Calculated properties

DFT (PBEsol) predicts that Pb2Sn2SeTe3 (R3m) (remark: doubtful: the gap is so narrow that the bands may be crossed or inverted) has a calculated minimum direct band gap of 0.129 eV.

hybrid DFT (HSE06) predicts that InB4NP4 (R3m) (on the lattice of InB4NAs4) has a calculated minimum direct band gap of 1.288 eV.

optB88-vdW gives Ti2SiGe3 (P3m1) a calculated minimum direct band gap of 0.335 eV.

hybrid DFT (HSE06) predicts that LiZrAsO5 (C2/c) has a calculated minimum direct band gap of 5.712 eV.

r2SCAN+D3(BJ)-ATM predicts that RbMgSbI6 (P312) has a calculated minimum direct band gap of 2.734 eV.

r2SCANh predicts that LiYSe2 (I41/amd) (on the lattice of LiYS2) has a calculated minimum direct band gap of 2.261 eV.

LC-ωPBE gives Na2SrCdCl6 (Fm-3m) a calculated minimum direct band gap of 10.31 eV.

CAM-B3LYP gives Cu2HgGeSSe3 (Cm) a calculated minimum direct band gap of 3.178 eV.

DFT (LDA) gives Ca2MgTe2S (Immm) a calculated minimum direct band gap of 1.855 eV.

DFT (r2SCAN) gives ZnAlPSe (R3m) (+2.4% biaxial strain in the (0001) plane) a calculated minimum direct band gap of 2.357 eV.

DD-PBE0 predicts that ZnPSeS2 (C2/m) has a calculated minimum direct band gap of 3.241 eV.

DFT (LDA) predicts that GeF4 (I-43m) has a calculated minimum direct band gap of 4.756 eV.

As measured, Zn0.75Mg0.25S (alloy, P63mc) has a band gap of 3.95 eV (film, 300 K, optical transmission). DFT (PBEsol) predicts that MgZn3S4 (P-43m) has a calculated minimum direct band gap of 2.300 eV.

HISS predicts that FrRbAg2Te2 (P-3m1) (at 1.5 GPa) has a calculated minimum direct band gap of 1.686 eV.

r2SCAN0 predicts that Zn4S2SeTe (R3m) has a calculated minimum direct band gap of 2.252 eV.

In the lab, CsI (Pm-3m) shows a band gap of 6.2 eV. hybrid DFT (HSE06) gives CsCl-type CsI (Pm-3m) a calculated minimum direct band gap of 4.875 eV.

hybrid DFT (HSE06) gives Pb3MgS2Se2 (R-3m) a calculated minimum direct band gap of 1.080 eV.

As measured, Rb2SnCl6 (Fm-3m) has an optical gap of 4.42 eV (powder, diffuse reflectance). DFT (PBEsol) gives vacancy-ordered double perovskite Rb2SnCl6 (Fm-3m) a calculated minimum direct band gap of 2.449 eV.

PBEsol0+SOC predicts that Pb3SnS4 (R-3m) (at 4 GPa) (remark: doubtful: the k-mesh, or the interpolation on it, may be too coarse) has a calculated minimum direct band gap of 0.659 eV.

optB86b-vdW gives Mg3HgS3Te (Pmm2) a calculated minimum direct band gap of 0.902 eV.

In the lab, SrCu2O2 (I41/amd) shows a band gap of 3.2 eV (p-type). DFT (PBEsol) predicts that SrCu2O2 (I4_1/amd) has a calculated minimum direct band gap of 1.728 eV.

When CdSe (P63mc) at ambient pressure is measured, the band gap is 1.74 eV (300 K). r2SCAN+D4 predicts that wurtzite CdSe (P63mc) (at 4 GPa) has a calculated minimum direct band gap of 1.259 eV.

TPSSh predicts that K2BaTa2O7 (I4/mmm) (at 16 GPa) has a calculated minimum direct band gap of 3.392 eV.

hybrid DFT (HSE06) gives B2AsP (P-4m2) a calculated minimum direct band gap of 2.031 eV.

optPBE-vdW gives GaAl2BP4 (Pm) a calculated minimum direct band gap of 1.129 eV.

sX-LDA predicts that GaB2As2Sb (P3m1) has a calculated minimum direct band gap of 0.857 eV and a mh* (harmonic average over directions) of 0.204 m_e.

WC gives CsKS (F-43m) a calculated minimum direct band gap of 2.528 eV.

CAM-B3LYP predicts that Cd3Zn3S2Te4 (P3m1) (+1.12% shear strain between [1-100] and [0001]) has a calculated minimum direct band gap of 3.383 eV, a strain-induced change in total energy of 0.212 meV atom⁻¹ and a shearing stress (τ) of 0.209 GPa.

optB86b-vdW predicts that CaB2SiO6 (R-3) has a calculated minimum direct band gap of 5.972 eV.

DD-RSH-CAM predicts that CdAlSbSe (R3m) has a calculated minimum direct band gap of 1.410 eV.

hybrid DFT (HSE06) predicts that BeCd2Zn5Te8 (R3m) has a calculated minimum direct band gap of 1.869 eV.

hybrid DFT (HSE06) predicts that RbGaGeBr6 (P312) has a calculated minimum direct band gap of 3.122 eV.